Within r2SCAN+D3(BJ), CdSn3O4 (Amm2) (remark: without LO-TO splitting) is found to have a maximum zone-center phonon frequency (no LO-TO splitting) of 534 1/cm.

Within MS-B86bl, TiNiGe (P-6m2) (cell parameters taken from TiIrGe) is found to have a DOS within ~0.2 eV of EF of 0.586 states/eV per atom, an average Fermi velocity of 2.725 10⁵ m/s and a spin polarisation in the vicinity of the Fermi level of -13.19 %.

Within PET-OMAD-S (machine-learned potential), InGa6P7 (R3m) (pressure: 4 GPa) is found to have an atomic volume of 19.9 Å^3/atom.

Within PET-OMAD-S (machine-learned potential), W3TiCN3 (P4mm) is found to have a ΔHf of -0.50 eV atom⁻¹.

delta-GaSe (P63mc) was studied in GW (G0W0 from PBEsol), where its theoretical electronic band gap equals 1.84 eV. Measurements on GaSe (P63mc) find a band gap of 3.5 eV (film, 1 layer, 77 K, scanning tunnelling spectroscopy).

Ca2Hf3O8 (C2/m) was studied in SOGGA, where its mean electronic dielectric constant ε∞ equals 3.865 and its orientationally averaged refractive index in the long-wavelength limit equals 1.966.

TiV2Cu (F-43m) was studied in PBEsol, where its elastic tensor component C44 equals 66.09 GPa, its unscreened plasma energy averaged over polarisation directions equals 4.122 eV, its orientationally averaged ρλ figure of merit equals 8.510 10⁻¹⁶ Ω m², its isotropic Poisson ratio (VRH) equals 0.358, its longitudinal sound speed in the polycrystalline material equals 6.014 km/s and its transverse elastic wave velocity in the polycrystal equals 2.827 km/s.

In4NP2As (R3m) was studied in PET-MAD-S 1.6 (machine-learned potential), where its incompressibility equals 71 GPa.

TlPF6 (R-3) was studied in r²SCAN (remark: doubtful: two programs disagree under PBEsol), where its refractive index difference ne − no equals 0.027.

Within LDA, HgSb2F8 (C2/m) is found to have a conduction-band effective mass of 1.55 mₑ.

Si7Ge9 (P3m1) (+0.8% uniaxial deformation along [0001]) was studied in GW (G0W0 from r2SCAN), where its theoretical lowest direct bandgap equals 1.099 eV.

LaAg4Al2 (I4/mmm) was studied in r²SCAN, where its DOS within ~0.2 eV of EF equals 0.397 states/eV per atom.

Within HISS, Zr2AuB2 (Cmmm) (cell parameters taken from Ti2AuB2) is found to have a theoretical electronic band gap of 0.00 eV.

Within r2SCAN+rVV10, Sb2Se3 (P-3m1) is found to have a ΔHf of -0.27 eV atom⁻¹. Measurements on Sb2Se3 (Pnma) find a formation enthalpy of -128 kJ/mol (at 298.15 K, by direct synthesis calorimetry).

NaLuPoTe (P3m1) ((3+3) SL) was studied in DD-r2SCANH, where its theoretical electronic band gap equals 1.86 eV.

TlHfS2Cl (P21/m) was studied in PBEsol (remark: without LO-TO splitting), where its maximum zone-center phonon frequency (no LO-TO splitting) equals 328 1/cm.